| formula | space group | system | method | remark | computed band gap [eV] | experimental value |
|---|---|---|---|---|---|---|
| Nb$_2$WMoO$_8$ | C2/m | - | HSE06 | - | 0.00 | - |
| wurtzite indium nitride | P6$_3$mc | at a pressure of 3 GPa | HSE06+SOC | - | 0.65 | InN (wurtzite, P63mc) at ambient pressure: band gap = 0.7 eV (298 K, approximate) |
| BaCuRuAs2 | I-4m2 | +3% uniaxial strain along [001] | GGA-PBEsol | - | 0.00 | - |
| BiInS$_3$ | - | 2D slab, at the lattice parameters of BiInSe$_3$ | HSE06+D4 | - | 1.82 | - |
| V$_3$CrO$_8$ | Cmmm | ε$_{biax}$ = +1.5% in the (001) plane | optB86b-vdW | - | 0.00 | - |
| NaLaPb2O6 | I-42m | - | r²SCAN | - | 0.37 | - |
| GeSb$_2$SeTe$_3$ | - | 2D slab, uniaxial ε = -0.5% along the shortest lattice translation | GLLB-SC | doubtful: the k-points may have missed a band edge, or a crossing of bands | 0.57 | - |
| InAlPSb | Pmm2 | - | LDA | - | 0.35 | - |
| MnSiN$_2$ (manganese silicon nitride) | Pna2$_1$ | antiferromagnetic order between adjacent (001) planes | PBEsol+U | - | 2.55 | MnSiN2 (Pna21): band gap = 3.5 eV (powder, diffuse reflectance) |
| VS$_2$ (vanadium disulfide) | P$\bar{3}$m1 | at the lattice parameters of SnS$_2$ | PBE+D3(BJ) | - | 0.00 | - |
| InAl4N5 | R-3m | -2.25% biaxial strain in the (0001) plane | GGA-PBEsol | - | 2.84 | Al0.8In0.2N (alloy, P63mc): band gap = 4.44 eV (film, in the basal plane, 300 K, spectroscopic ellipsometry) |
| GeP (germanium phosphide) | - | 2D slab, in-plane ε$_{xx}$ = ε$_{yy}$ = +0.75% | LDA | - | 1.59 | - |
| Zn$_2$SnGeO$_6$ | R3 | - | PBE+U | - | 1.66 | - |
| Mg$_3$HfSn$_2$O$_9$ | P4/mmm | - | HSE06@PBE | - | 2.19 | - |
| W$_2$Ti$_2$Si$_3$Ge | Pmm2 | - | BLYP | - | 0.00 | - |
| SnMoSe$_4$ | P2/m | - | HSE06 | - | 0.00 | - |
| MgZnO$_2$ | P3m1 | - | r2SCAN+rVV10 | - | 2.27 | MgZnO2 (alloy, P63mc): band gap = 4.5 eV (film) |
| GeSiAs$_2$Cl$_2$ | C2 | ε$_{biax}$ = +1.5% in the (001) plane | PBE+D3(BJ) | - | 0.89 | - |
| YAlO$_3$ (yttrium orthoaluminate) | R$\bar{3}$c | ε$_{biax}$ = +1.5% in the (0001) plane | GGA-PBE | - | 4.92 | - |
| BaZrO$_3$ (barium zirconate) | I4/mcm | - | HSE06@PBE | - | 4.98 | BaZrO3 (cubic perovskite, Pm-3m): band gap = 4.8 eV (powder, UV-visible spectroscopy) |
| Li$_3$NbAs$_2$Cl$_2$ | Fmm2 | at a pressure of 3 GPa | GGA-PBEsol | - | 0.00 | - |
| W$_3$MoSe$_4$Te$_4$ | Pmm2 | -2% uniaxial deformation along [001] | GLLB-SC | - | 1.05 | - |
| ThPdSn | F$\bar{4}$3m | - | AM05 | - | 0.35 | - |
| GeSnN$_2$ | R$\bar{3}$m | at a pressure of 7.5 GPa | GGA-PBE | - | 0.00 | - |
| HfGeO$_4$ (hafnium germanate) | I$\bar{4}$m2 | - | GGA-PBE | - | 2.67 | - |
| Cs$_2$HfCl$_3$Br$_3$ | R3m | at a pressure of 3 GPa | r²SCAN | - | 3.67 | - |
| geikielite (magnesium titanate) | R$\bar{3}$ | at a pressure of 3 GPa | PBE0 | - | 6.04 | MgTiO3 (R-3) at ambient pressure: band gap = 3.7 eV (298 K) |
| H2MnO2 | C2/m | +2% uniaxial strain along [100], other dimensions held | rev-vdW-DF2 | - | 0.79 | - |
| zinc blende magnesium oxide | - | at the lattice parameters of ZnO | AM05 | - | 3.62 | unstrained MgO (Fm-3m): band gap = 7.83 eV |
| KBiHf$_2$O$_6$ | Pmm2 | at a pressure of 7.5 GPa | HSE06@PBE | - | 5.10 | - |
| RbCl (rubidium chloride) | Pm$\bar{3}$m | +3% equibiaxial strain in (111), other strain components zero | GW (G0W0 from PBE) | - | 7.30 | unstrained RbCl (rocksalt, Fm-3m): band gap = 8.2 eV (80 K, direct, Γ15(3/2)-Γ1 interband threshold, optical absorption) |
| trirutile zinc tantalate | - | - | PBE0@PBE | - | 5.41 | ZnTa2O6 (Pbcn): band gap = 4.36 eV |